compound, symmetry, theory, remark, result, experiment
YGaO2Se, P4mm, TM, doubtful: the cell isn't fully relaxed, formation enthalpy -2.3 eV atom⁻¹, -
Ti2Al3, Fdd2, GGA-PBEsol, -, calculated band-gap energy 0.0 eV, -
Si2SeS3, P-3m1, DFT-LDA, -, formation enthalpy -0.6 eV atom⁻¹, -
BaCoO2, Cmcm, r²SCAN, -, mean atomic volume 16 Å³ per atom, BaCoO2 (P3121): volume = 16.62 Å³/atom (diffraction)